crystal & space group & case & method & remark & electron affinity (EA) [eV] & lab value \\
\hline
Sb4SeTe5 & C2/m & (010) surface, 4.2 Å film & MS2 & - & 3.66 & - \\
Y$_{2}$SSe$_{2}$(11-20) slab & P-6m2, no. 187 & thickness t = 4.4 Å & PBE & - & 3.96 & - \\
TiPBr & P3m1, no. 156 & 2D slab, number of layers: 1 & r2SCAN+D3(BJ)-ATM & doubtful & 4.15 & - \\
BiSb5Te9 & Cm & sheet, 1 layer & vdW-DF-cx & - & 4.31 & - \\
RbAgHfTe$_{3}$(010) slab & P2$_{1}$/m, no. 11 & thickness t = 4.2 Å & PBEsol & - & 3.81 & - \\
MgSnS2 & P4/mmm & (110) surface, 11.2 Å film & PBEsol & - & 3.44 & - \\
Na3PS4 & I-43m & (001) surface, 17.3 Å film & PBE & - & 3.34 & - \\
w-BN & P63mc & (10-10) surface, 6.6 Å film & PBEsol & - & 1.41 & BN (cubic, F-43m): electron affinity -0.3 eV \\
hexagonal Li$_{3}$Sb(0001) slab & P6$_{3}$/mmc, no. 194 & thickness t = 16.7 Å & r2SCAN & - & 2.17 & Li3Sb (hexagonal, P63/mmc): electron affinity 2.9 eV (n-type photocathode) \\
Pt2SSe3 & Pm & sheet, 1 layer & rev-vdW-DF2 & doubtful & 4.49 & - \\
Sc2SeTe2 & R3m & sheet, 3 layers & LDA & doubtful & 4.98 & - \\
ScAuGe & P63mc & (11-20) surface, 8.6 Å film & PBEsol & - & 4.13 & - \\
In2AlSb2As & Imm2 & (010) surface, 6.6 Å film & PBEsol & - & 4.60 & - \\
rutile GeO$_{2}$(100) slab & - & thickness t = 9.0 Å & PBEsol+D3(BJ) & - & 6.45 & - \\
tetragonal SrTiO3 & I4/mcm & (100) surface, 8.3 Å film & PBE+U & - & 3.04 & SrTiO3 (perovskite, Pm-3m): electron affinity 4.1 eV (single crystal) \\
GaS & P6$_{3}$mc, no. 186 & 2D slab, 3 ML & r2SCAN+D3(BJ) & - & 3.82 & - \\
Ga2TeSe & Cm & sheet, 1 layer & PBE+D3(BJ) & doubtful & 3.84 & - \\
Ga$_{3}$SeS$_{2}$ & C2/m, no. 12 & 2D slab, 2 ML & HSE06@PBE & - & 3.58 & - \\
Ga$_{2}$AlP$_{2}$As(010) slab & Cm, no. 8 & thickness t = 7.8 Å & HSE06 & - & 3.91 & - \\
Ga$_{4}$AlAs$_{4}$Sb(010) slab & Cm, no. 8 & thickness t = 4.1 Å & PBEsol & - & 3.74 & - \\
Sn$_{2}$BiSb$_{3}$Te$_{8}$ & Cm, no. 8 & 2D slab, 2 ML & HSE06@PBE & - & 4.16 & - \\
ordered GaP$_{0.2}$As$_{0.8}$(11-20) slab & R3m, no. 160 & thickness t = 6.0 Å & PBE & - & 4.71 & - \\
ordered Sc$_{0.8}$Ga$_{0.2}$N(110) slab & C2/m, no. 12 & thickness t = 5.9 Å & PBE & - & 2.36 & - \\
BSb & Fmm2, no. 42 & 2D slab, number of layers: 1 & HSE06 & - & 4.14 & - \\
CdI2-type HfSe$_{2}$ & - & 2D slab, 2 ML & PBE0@PBE & - & 4.39 & - \\
Bi$_{2}$Sb$_{4}$Se$_{6}$Te$_{3}$ & C2/m, no. 12 & 2D slab, number of layers: 1 & LDA & - & 4.81 & - \\
triclinic Br2 Nb1 S1 Se1 & #2 & atomically thin sheet, 2 layers & HSE06@PBE & - & 3.35 & - \\
ordered Mg$_{0.5}$Zn$_{0.5}$Se(11-20) slab & P3m1, no. 156 & thickness t = 6.2 Å & r2SCAN & - & 3.16 & - \\
ordered Mg$_{0.5}$Zn$_{0.5}$O(10-10) slab & R-3m, no. 166 & thickness t = 5.3 Å & PBE & - & 3.80 & - \\
InAl$_{2}$P$_{2}$As(11-20) slab & P3m1, no. 156 & thickness t = 6.0 Å & PBEsol & - & 4.97 & - \\
KInTe2 & I4/mcm & (101) surface, 5.5 Å film & PBEsol & - & 2.66 & - \\
PbSnS$_{2}$(10-10) slab & R-3m, no. 166 & thickness t = 5.9 Å & PBE & - & 3.81 & - \\